Calculated properties

r2SCAN run on H6NiV2 (Immm) finished: enthalpy of formation = -0.2 eV per atom
HSE06 run on Al2MnNiO6 (R3) finished: Young's modulus calculated with HSE06 = 348 GPa, G = 138.3 GPa, bulk modulus calculated with the HSE06 hybrid functional = 241 GPa
r2SCAN run on NbWFe4 (P63mc), (11-21) surface finished: specific surface energy = 2.9 J/m2
r2SCAN run on HfO5Pd2 (P2/m) finished: V/N = 12 Å³/atom
r2SCAN+rVV10 run on Ag2Se (P4/nmm) finished: V/N = 20 Å³/atom [measured: Ag2Se (P212121): volume = 19.80 Å³/atom (diffraction)]
r2SCAN+rVV10 run on AgAuCF6 (P-1) finished: enthalpy of formation = -1.5 eV per atom
PBEsol+DMFT at 600 K with U = 9.4 eV run on CuO3Si (Pmma), u: 9.4, double counting: following, bands: pbesol, kelvin: 600 finished: spectral weight on magnetic ions normalised to the total at the poorer edge of the DMFT energy gap, assigned 0 if there is no gap or a broad band sets it = 49 %
r2SCAN run on C2TiW (R-3m), (10-14)-oriented surface finished: specific surface energy = 1.5 J/m2